Calculated properties

We ran LAK on Ba2O6ScTa (space group Pmm2, no. 25) ((010) plane strained biaxially by -3%, remaining dimensions unchanged) and found that its calculated smallest direct gap is 1.722 eV. In experiments on unstrained Ba2O6ScTa (Fm-3m), the band gap is 4.66 eV (powder, diffuse reflectance).
We ran PBE+D3(BJ) on HfSSe (space group P21/m, no. 11) and found that its shear modulus (Hill average) is 26.71 GPa, its Young's modulus (Hill average) is 64.48 GPa and its Poisson's ratio (Hill average) is 0.207.
When ordered Sn0.25Ge0.75Se (space group Pm, no. 6) (uniaxial [010] strain of -0.75%) is calculated with HSE06@PBE, the calculated band gap is 1.1 eV.
When Sc2Ge2Te5 (space group P-3m1) is calculated with DFT-HSE06, the calculated smallest direct gap is 1.069 eV.
When ordered AlP0.5As0.5 (space group P3m1, no. 156) is calculated with GFN1-xTB (tight binding), the elastic constant C44 is 26.97 GPa, the Poisson's ratio (Hill average) is 0.292, the Vickers hardness (empirical estimate) is 4.977 GPa, the longitudinal speed of sound in a polycrystal is 6.027 km/s, the transverse speed of sound in a polycrystal is 3.264 km/s and the elastic Debye temperature is 390.3 K.
We ran SevenNet-l3i5 (machine-learned potential) on ordered CsTa0.5Nb0.5O3 (space group P4/mmm, no. 123) and found that its elastic constant C44 is 97.85 GPa, its Poisson's ratio (Hill average) is 0.242, its longitudinal speed of sound in a polycrystal is 6.564 km/s, its transverse speed of sound in a polycrystal is 3.827 km/s and its elastic Debye temperature is 519.8 K.
When CsCl-type CsI (space group Pm-3m, no. 221) is calculated with DFT (LDA), the static permittivity is 7. In the lab, it shows a static permittivity of 6.31 (298 K, at 1.6 kHz).
We ran DFT-PBE on Co2Ni3RuSi3 (space group Amm2, no. 38) (in the RuPd2Ni3Si3 lattice) and found that its density of states within about 0.2 eV of the Fermi level is 0.825 states/eV per atom, its spin polarisation near the Fermi level is -31.21 % and its largest spin moment on one atom is 0.856 μB.
When CdHg3Zn2S6 (space group P3m1) is calculated with DFT-PBE, the bulk modulus is 55 GPa.
When zinc-blende CdSe (space group F-43m) (on the lattice of HgSe) is calculated with DFT-PBE, the calculated smallest direct gap is 0.399 eV. As measured, unstrained CdSe (zincblende, F-43m) has a band gap of 1.7 eV (300 K).
When Al12Mo (space group Im-3, no. 204) is calculated with DFT-PBEsol, the density is 3.257 g/cm³, the mean distance to the nearest neighbour is 2.713 Å, the lattice constant a is 7.536 Å and the mean distance from the Mo site to its 12 nearest neighbours is 2.713 Å. In the lab, it shows a density of 3.28 g/cm³ (pycnometric) and a = 7.575 Å (body-centred cubic).
We ran SCAN on NTa (space group P63/mmc, no. 194) (remark: doubtful: it includes the strain energy of another functional's geometry) and found that its energy relative to the wurtzite structure is -158.8 meV/atom.
We ran DFT-PBE on La2RuAlO6 (space group I4/m) (+0.75% biaxial strain in the (001) plane) and found that its net moment is 0.1 μB per atom.
When Au4SbSn (space group R3, no. 146) (at a pressure of 2 GPa) is calculated with DFT-PBE, the volume is 21 Å³ per atom.
When CHf3N3Zr (space group Pm, no. 6) (uniaxial [100] strain of +1.6%) is calculated with rev-vdW-DF2, the density of states within about 0.2 eV of the Fermi level is 0.266 states/eV per atom.
When AgAl3Cu (space group Cm, no. 8) (uniaxial [100] strain of +1.6%) is calculated with EAM (force field) (remark: doubtful: it relaxed to a cell whose proportions differ from the given one's by over 8%), the volume is 16 Å³ per atom.